DFT results

PBEsol predicts that tetragonal HfZn (P4/mmm) (on the lattice of TiZn) has a room-temperature resistivity of 12.4 μΩ·cm.
PBEsol predicts that rhombohedral Ba2CuAl (R3m) has a room-temperature resistivity of 68.6 μΩ·cm.
PBEsol predicts that tetragonal Ca2AgAl7 (P-4m2) has a room-temperature resistivity of 14.6 μΩ·cm.
r2SCAN predicts that WRh3 (P63/mmc) has a room-temperature resistivity of 21.6 μΩ·cm.
PBEsol predicts that hexagonal ScAuGe (P6_3mc) (+1% uniaxial strain along [11-20], other dimensions held) (remark: doubtful) has a room-temperature resistivity of 55.8 μΩ·cm. In experiments on unstrained ScAuGe (P63mc), the resistivity is 60 μΩ cm (polycrystal, 300 K).
r2SCAN predicts that orthorhombic NbMoAgAl5 (Pmm2) has a room-temperature resistivity of 41.7 μΩ·cm.
r2SCAN gives MAX-phase Zr2GaC (remark: doubtful) a room-temperature resistivity of 29.3 μΩ·cm.
PBEsol gives W3VGeSi7 (P4mm) a room-temperature resistivity of 22.7 μΩ·cm.
PBEsol gives hexagonal titanium arsenide (TiAs) (P6_3/mmc) (at 7.5 GPa) a room-temperature resistivity of 26.8 μΩ·cm.
r2SCAN predicts that SrAg5Cd (I-4m2) (on the lattice of SrAg5In) has a room-temperature resistivity of 12.0 μΩ·cm.
PBEsol gives cubic CaMgAl4 (F-43m) a room-temperature resistivity of 12.4 μΩ·cm.
PBEsol gives hexagonal TaPd3 (P6_3/mmc) a room-temperature resistivity of 23.4 μΩ·cm.
PBEsol gives tetragonal Rh2NiIn4 (I4/mmm) a room-temperature resistivity of 17.0 μΩ·cm.
r2SCAN predicts that Ir2Au (I4/mmm) (on the lattice of Ir2Pt) has a room-temperature resistivity of 11.9 μΩ·cm.
r2SCAN predicts that tetragonal Sr5Mg (P4/mmm) has a room-temperature resistivity of 29.2 μΩ·cm.
PBEsol gives tetragonal HfNbZn6 (P4/mmm) a room-temperature resistivity of 26.4 μΩ·cm.
PBEsol gives hexagonal MgHf2B6 (P6/mmm) a room-temperature resistivity of 8.4 μΩ·cm.
PBEsol gives tetragonal CuAuAgIn (P4_2/mmc) (on the lattice of PdAuAgIn) a room-temperature resistivity of 7.9 μΩ·cm.
PBEsol gives orthorhombic TaWMo2P4 (Pmm2) a room-temperature resistivity of 18.9 μΩ·cm.
PBEsol predicts that monoclinic ZrWVN2 (Cc) has a room-temperature resistivity of 49.9 μΩ·cm.
r2SCAN gives Hf3TaN4 (Pmm2) (+0.75% uniaxial strain along [100]) a room-temperature resistivity of 25.0 μΩ·cm.
PBEsol gives rhombohedral V3Mo3Sn2 (R32) (on the lattice of V3Mo3Ge2) a room-temperature resistivity of 33.9 μΩ·cm.
r2SCAN gives cubic ordered NiGa0.5Al0.5 (Fm-3m) a room-temperature resistivity of 7.3 μΩ·cm.
PBEsol gives monoclinic AgCuZn4 (C2/m) a room-temperature resistivity of 4.7 μΩ·cm.